Task: estimate the r²SCAN result for Li2PdCl6 in P-31m.
Answer: electronic permittivity by r2SCAN 5.53

Q: What does r2SCAN, of the electrons alone, at long wavelengths give for Li5OBr3 in P4/mmm?
A: The refractive index is 1.797 and the birefringence is 0.000.

Task: estimate the r²SCAN result for CuAcO3 in Pm-3m.
Answer: largest atomic moment 0.66 μB, magnetisation 0.00 T, size of the spin polarisation at Fermi level 0.0 % and lead of parallel spins over the best other order -43 meV per magnetic atom

Task: estimate the HSE result for ScCl3 (scandium chloride) in R-3.
Answer: computed band gap 5.17 eV

Task: estimate the r²SCAN result for zavaritskite (bismuth oxyfluoride).
Answer: highest vibration at Γ, without the longitudinal shift 536 cm⁻¹, strongest Raman line between 120 and 400 cm⁻¹ 169 cm⁻¹, scattering efficiency of the strongest Raman line between 120 and 400 cm⁻¹ 394.6 10⁻⁹ per cm and steradian, scattering efficiency of all the Raman lines between 120 and 400 cm⁻¹, longitudinal ones aside 542.7 10⁻⁹ per cm and steradian and share of the strongest Raman line between 120 and 400 cm⁻¹ in the spectrum's area 69 %

Task: estimate the r²SCAN result for Ra2CaBr6 in P-62m.
Answer: electronic permittivity 3.57

Experimentally, Ca3SiO (Pnma) has a band gap of 0.87 eV (powder, diffuse reflectance).
Task: estimate the HSE result for Ca3SiO in C222_1.
Answer: computed band gap 0.98 eV

Task: estimate the r²SCAN result for NaPd3H2 in Cmmm.
Answer: density 7.85 g/cm³, energy above competing phases 16 meV/atom, cohesive energy 3.19 eV/atom and states at Fermi level 0.19 per eV per atom